First-principles data

LDA run on BeZn3Te4 in P3m1 finished: average volume per atom = 25.3 Å3/atom
PET-MAD-S 1.6 (machine-learned potential) run on SnMgGe2N4 in Cm finished: average volume per atom = 13.3 Å3/atom
PBEsol run on WP2 in Pa-3 (remark: doubtful: it includes the strain energy of another functional's geometry) finished: energy relative to the C2/m phase = 830.5 meV/atom
Stillinger-Weber (force field) run on Hg5S3SeTe in R3m, -1.5% equibiaxial strain in (0001) finished: energy relative to the unstrained structure = 3.411 meV/atom, mean in-plane normal stress in the tension-positive convention = -1.366 GPa
LDA run on TaHf5CN5 in P3m1 finished: D(E) averaged from about 0.4 eV below to about 0.4 eV above EF = 0.271 states/eV per atom
PBEsol run on chalcopyrite copper gallium diselenide, uniaxially strained by +0.5% along [110] finished: energy relative to the unstrained structure = 0.141 meV/atom, uniaxial stress σ (positive in tension) = 0.423 GPa
HSE06@PBE run on Ca2ZnN2 in I4/mmm, uniaxially strained by +2.4% along [110] finished: calculated direct band gap = 1.970 eV; vs expt.: unstrained Ca2ZnN2 (crystalline Ca2ZnN2, I4/mmm): smallest direct gap 1.9 eV (powder)
PBEsol run on Nb6AsP5 in Imm2, +2.4% uniaxial strain along [010], other dimensions held finished: average distance from each atom to its closest neighbor = 2.535 Å, min. Nb–1NN distance = 2.503 Å, longest Nb bond length in the first coordination shell = 2.607 Å
PBEsol run on ScNbO4 in P21 finished: mass density = 5.191 g/cc, average distance from each atom to its closest neighbor = 2.000 Å, length of lattice vector a = 5.005 Å, b lattice parameter = 5.045 Å, unit-cell edge length c = 5.194 Å, angle β between the conventional lattice vectors a and c = 100.1 degrees
PBEsol run on aluminum (Al), at p = 4 GPa finished: length of lattice vector a = 3.955 Å, mass density = 2.898 g/cc, average distance from each atom to its closest neighbor = 2.796 Å, min. Al–1NN distance = 2.796 Å, longest Al bond length in the first coordination shell = 2.796 Å, relative volume variation = -4.298 %; vs expt.: Al (Fm-3m) at ambient pressure: density 2.6989 g/cm³ (293 K, 99.996% purity); Al (fcc, Fm-3m) at ambient pressure: a = 4.02 Å
GFN1-xTB (tight binding) run on Ge3C in P-4m2 finished: c44 = 50.01 GPa, VRH Poisson's ratio = 0.290, Vickers hardness (empirical model) = 7.056 GPa, longitudinal acoustic velocity (polycrystalline average) = 5.499 km s⁻¹, transverse wave speed cT in a polycrystalline solid = 2.992 km s⁻¹, θD from elastic constants = 377.2 K
r2SCAN run on InGaAlP3 in P3m1 finished: average volume per atom = 22.2 Å3/atom